At the HSE06 level, KRhS2 (space group P-3m1, no. 164) shows a formation enthalpy of -0.97 eV atom⁻¹. According to rVV10, ZrMoS4 (space group Pm, no. 6) (+1.5% biaxial strain in the (001) plane) has a cell volume per atom of 20.7 Å^3/atom. According to PBEsol, Ga6AlP3Bi4 (space group R3m, no. 160) has a softest optical mode frequency at q = 0 (negative if unstable) of 20.17 cm⁻¹. According to PBEsol, KGeO6I (space group P312, no. 149) (-1.2% uniaxial strain along [1-100]) (remark: without LO-TO splitting) has an ω_max(Γ) of 692 cm⁻¹. According to HSE06, CaTlSbBr3Cl3 (space group P1, no. 1) (remark: doubtful: it includes the strain energy of another functional's geometry) has an energy of mixing ΔE_mix (reference states: CaTlSbCl6 and CaTlSbBr6, both in space group P312) of 0.806 meV per atom. According to PBEsol, YZn2Al3 (space group P6/mmm, no. 191) has a cell volume per atom of 17.7 Å^3/atom. At the optB88-vdW level, wurtzite-stannite copper zinc silicon selenide (remark: doubtful: it includes the strain energy of another functional's geometry) shows a formation enthalpy of -0.39 eV atom⁻¹. According to LDA, Au5In (space group P-6m2) has a density of states within about 0.2 eV of the Fermi energy of 0.282 states/eV per atom. According to r²SCAN+SOC, Mg2Er (space group I41/amd, no. 141) has a density of states within about 0.4 eV of the Fermi energy of 1.730 states/eV per atom, a largest local magnetic moment (spin contribution) of 2.661 μB and a largest orbital moment magnitude on any atom of 1.105 μB. Experimentally, Mg2Er (P63/mmc) has an ordered moment of 7.6 μB (for Er, 3.7 K, neutron powder diffraction). According to rev-vdW-DF2, YTi2InC (space group P4/mmm, no. 123) has a cell volume per atom of 17.7 Å^3/atom. At the HSE12 level, MoVSi (space group P4/nmm, no. 129) shows a density of states within about 0.2 eV of the Fermi energy of 0.403 states/eV per atom. At the PBEsol level, tellurium dioxide (space group Fdd2, no. 43) (remark: doubtful: it relaxed to a cell whose proportions differ from the given one's by over 8%) shows a softest optical mode frequency at q = 0 (negative if unstable) of 138.8 cm⁻¹, an average high-frequency dielectric constant of 5.063 and a static refractive index n(0) averaged over directions of 2.250. Measurements on TeO2 (alpha, tetragonal paratellurite, P41212) find an electronic permittivity of 5.38 (single crystal, along c, 300 K, FT-IR reflectance). Measurements on TeO2 (phase not stated) find a refractive index of 2.35 (visible). At the r²SCAN+rVV10 level, W3Fe5 (space group P4/mmm, no. 123) shows a density of states within about 0.2 eV of the Fermi energy of 0.515 states/eV per atom, a DOS spin polarization near E_F of 13.49 % and a largest local magnetic moment (spin contribution) of 2.435 μB. According to MACE-MPA-0 (machine-learned potential), Ti3Zn2Cd (space group Cmmm, no. 65) has a cell volume per atom of 16.6 Å^3/atom. According to LDA, SnSi7 (space group Cmm2) (remark: doubtful: it includes the strain energy of another functional's geometry) has a formation enthalpy of 0.16 eV atom⁻¹. At the rVV10 level, LaYLuF3Br6 (space group Cm, no. 8) shows a cell volume per atom of 29.0 Å^3/atom. According to HSE06, beta-strontium disilicide (space group I41/amd, no. 141) (remark: doubtful: it includes the strain energy of another functional's geometry) has a formation enthalpy of -0.34 eV atom⁻¹. When it is measured, the formation enthalpy is -120.9 kJ/mol (298 K, Knudsen effusion mass spectrometry and weight loss). According to PBEsol+D3(BJ), Ga2Se3 (space group I41md) (+2.4% biaxial strain in the (001) plane) has a theoretical band-gap energy of 1.73 eV. In experiments on unstrained Ga2Se3 (β, Cc), the band gap is 2.04 eV (77 K, indirect, electroabsorption). According to SG4, Na2SnCl5F (space group Cm) has a hole conductivity effective mass (directional harmonic mean) of 4.423 m0. At the HSE06 level, IrCuAl2 (space group Fm-3m) shows a density of states within about 0.2 eV of the Fermi energy of 0.294 states/eV per atom, a mean Fermi speed of 10.03 10⁵ m/s, a VRH shear modulus G of 57.47 GPa, a Young's modulus (Voigt–Reuss–Hill average) of 156.1 GPa, an elastic stiffness c11 of 209.9 GPa and an elastic stiffness c12 of 169.2 GPa. According to HSE06, InAl2BSb4 (space group R3m) (remark: doubtful: it includes the strain energy of another functional's geometry) has a formation enthalpy of 0.07 eV atom⁻¹. At the HSE06 level, MgY3N (space group Pm-3m, no. 221) (+3% biaxial strain in the (001) plane) shows a cell volume per atom of 24.0 Å^3/atom. At the HSE06 level, SrSnS2 (space group R-3m) shows a theoretical band-gap energy of 1.91 eV. At the PBEsol level, Ba2AgCuTe2F2 (space group P-4m2, no. 115) (at 1 GPa) shows a cell volume per atom of 22.6 Å^3/atom. At the PET-OMat-S (machine-learned potential) level, YAlN2 (space group P3m1, no. 156) (-3% uniaxial strain along [1-100]) shows an E_strained − E_unstrained of 4.363 meV per atom and a uniaxial tensile stress (negative in compression) of -3.290 GPa. At the r²SCAN+rVV10 level, MnCu4In (space group F-43m, no. 216) (+3% uniaxial strain along [110], other dimensions held) shows a net magnetic moment μ of 0.71 Bohr magnetons per atom. At the PBEsol level, TaNbZn2 (space group P4/mmm) shows a basal-plane resistivity due to electron-phonon scattering at room temperature of 9.240 micro-ohm cm, a phonon-limited electrical resistivity ρ_c at room temperature of 37.77 micro-ohm cm, an electron-phonon coupling strength λ of 0.393 and a conduction-electron mean free path at room temperature of 9.888 nm. According to rVV10, ZnSeO4 (space group I41/a) has a softest optical mode frequency at q = 0 (negative if unstable) of 67.16 cm⁻¹. According to rVV10, Mo4Se5STe2 (space group P1) (remark: without LO-TO splitting) has an ω_max(Γ) of 356 cm⁻¹. At the HSE06 level, Nb4Ru (space group R-3m, no. 166) shows a formation enthalpy of -0.26 eV atom⁻¹. At the r2SCAN level, NaAgSe (space group F-43m, no. 216) shows a CBM effective mass of 0.08 m0. According to optB86b-vdW, Ta3Cu2 (space group I4/mmm, no. 139) has a cell volume per atom of 15.6 Å^3/atom.